Simulation summary

r2SCAN gives LiZnAl4Sb5 (No. 82) a theoretical density of 4.41 g cm⁻³ and an E_coh of 3.02 eV atom⁻¹.
r2SCAN+rVV10 gives KAlSe2 (I-42d) a theoretical density of 3.33 g cm⁻³ and an E_coh of 3.81 eV atom⁻¹.
r2SCAN gives NaNi2S2 (No. 139) a theoretical density of 4.16 g cm⁻³, a formation energy ΔE_cp relative to the most competing phases of 54 meV atom⁻¹, an E_coh of 3.90 eV atom⁻¹ and a total DOS at the Fermi energy of 0.56 per eV per atom.
r2SCAN+U gives LiFeSi2O6 (C2/c) a mean atomic volume of 10.5 A^3/atom. When LiFeSi2O6 (C2/c) is measured, the volume is 10.39 Å³/atom (diffraction).
r2SCAN+rVV10 predicts that magnesium indium telluride (MgIn2Te4) (No. 121) has a theoretical density of 5.15 g cm⁻³, a formation energy ΔE_cp relative to the most competing phases of 109 meV atom⁻¹ and an E_coh of 2.94 eV atom⁻¹. Experimentally, it has a density of 5.39 g/cm³ (β-Cu2HgI4 type).
r2SCAN+U predicts that Zn2Mn3O8 (No. 12) has a mean atomic volume of 10.2 A^3/atom.
a test of r2SCAN's magnetic order (no splitting calculated) predicts that Suzuki-type Li6CoCl8 has a HSE06-calculated average altermagnetic (AM) splitting of opposite-spin bands of 0.000 eV.
PBE predicts that TmMgAg (P-62m) has a bulk elastic modulus of 60 GPa.